With HSE06, we obtain for β-cuprous mercuric iodide (space group I-42m, tetragonal) ([001] axis strained uniaxially by +1.5%) a minimum optical phonon frequency ω_min at the Γ point (imaginary modes negative) of 38.58 cm^-1. With rVV10, we obtain for SbScSeTe2 (space group C2/m, monoclinic) a minimum optical phonon frequency ω_min at the Γ point (imaginary modes negative) of 39.20 cm^-1. With PET-OMat-S (machine-learned potential), we obtain for AsCrF6 (space group R-3, rhombohedral) a minimum optical phonon frequency ω_min at the Γ point (imaginary modes negative) of 85.01 cm^-1. Calculations on AuHfPdPt (space group I-4m2, tetragonal) (same cell size and shape as HfPtPdCu) with PBEsol yield a minimum optical phonon frequency ω_min at the Γ point (imaginary modes negative) of 134.6 cm^-1. Calculations on Y2HfTi3Ir4 (space group C222) (+0.8% uniaxial strain along [100]) with r2SCAN yield a minimum optical phonon frequency ω_min at the Γ point (imaginary modes negative) of 66.21 cm^-1. With r2SCAN+rVV10, we obtain for Cl4MoOTl (space group C2, monoclinic) (+1.5% equibiaxial strain in (100)) a minimum optical phonon frequency ω_min at the Γ point (imaginary modes negative) of 30.55 cm^-1. With r2SCAN, we obtain for pyrite-type platinum diantimonide (space group Pa-3, cubic) (-2.25% equibiaxial strain in (001)) a minimum optical phonon frequency ω_min at the Γ point (imaginary modes negative) of 80.38 cm^-1. With PBEsol, we obtain for KPSSe2 (space group Immm, orthorhombic) a minimum optical phonon frequency ω_min at the Γ point (imaginary modes negative) of -36.09 cm^-1. With r2SCAN, we obtain for Ruddlesden-Popper Sr2TiO4 (space group I4/mmm) a minimum optical phonon frequency ω_min at the Γ point (imaginary modes negative) of 118.2 cm^-1, an average lattice thermal conductivity at 300 K of 6.593 W/m-K, a lattice thermal conductivity perpendicular to the c axis at 300 K of 7.147 W/m-K, a c-axis component of the lattice thermal conductivity tensor at 300 K of 5.486 W/m-K and an average lattice thermal conductivity of the isotopically pure crystal at 300 K of 6.620 W/m-K. As measured, Sr2TiO4 (I4/mmm) has a thermal conductivity of 2.9 W/(m K) (film, 200 nm, along c, 295 K, time-domain thermoreflectance). Calculations on Ba2YAuO6 (space group Fm-3m) with optPBE-vdW yield a minimum optical phonon frequency ω_min at the Γ point (imaginary modes negative) of -31.72 cm^-1. With PET-OMAD-S (machine-learned potential), we obtain for CInNbV (space group P-3m1, trigonal) a minimum optical phonon frequency ω_min at the Γ point (imaginary modes negative) of 66.44 cm^-1. Calculations on CuLa2Zn (space group R3m, rhombohedral) with r2SCAN+D3(BJ) yield a minimum optical phonon frequency ω_min at the Γ point (imaginary modes negative) of 98.88 cm^-1.